DFT results

TeSe5 in P1 / WC (remark: doubtful: it includes the strain energy of another functional's geometry) / ΔEf 0.06 eV/atom
Ba2SnPbO6 in I4/m / PBE / ΔEf -1.87 eV/atom
TiMo3CN3 in P3m1 / revTPSS (remark: doubtful: it includes the strain energy of another functional's geometry) / ΔEf -0.55 eV/atom
HgZnSe2 in P3m1 / PBEsol / ΔEf -0.40 eV/atom
PdPtSn8 in C222 / PET-OMat-S (machine-learned potential) / ΔEf -0.26 eV/atom
TaNb4N5 in I4/m / PET-MAD-S 1.6 (machine-learned potential) / ΔEf -1.19 eV/atom
BaAg2TiS4 in I222 / PET-OMat-S (machine-learned potential) / ΔEf -1.08 eV/atom
Ag7Au5In2Sn2 in I-42m / PET-MAD-S 1.6 (machine-learned potential) / ΔEf -0.04 eV/atom
HfWO5 in Pmm2 / RPBE / ΔEf -2.45 eV/atom
Ga4AlP5 in Imm2 / PBE+D3 / ΔEf -0.47 eV/atom
FeGa3 in P4_2/mnm / AM05 (remark: doubtful: it includes the strain energy of another functional's geometry) / ΔEf -0.25 eV/atom [measured: formation enthalpy = -99.2 kJ/mol (powder, 298 K, direct synthesis calorimetry)]
TaNb2N3 in R32 / PBE / ΔEf -1.16 eV/atom
YBi2SbS6 in Cm / PBE+D3(BJ) / ΔEf -0.88 eV/atom
SnPbSi2S6 in R3 / PET-OMAD-S (machine-learned potential) / ΔEf -0.42 eV/atom
GeSi2N4 in Imma / PBE (remark: doubtful: it includes the strain energy of another functional's geometry) / ΔEf -0.53 eV/atom
Sn2TeSe3 in C2/m / LDA / ΔEf -0.25 eV/atom